## barium molybdate(VI) (space group Cmcm)
DFT-PBEsol results
remark: without LO-TO splitting
top zone-centre optical mode: 903 1/cm
experimental value: BaMoO4 (I41/a): highest zone-centre phonon = 892 cm⁻¹ (spontaneous Raman)

## CdGa4P4Se (space group R3m)
hybrid DFT (HSE06) results
calculated direct band gap: 2.111 eV
hole eff. mass (directional harmonic avg.): 0.254 m_e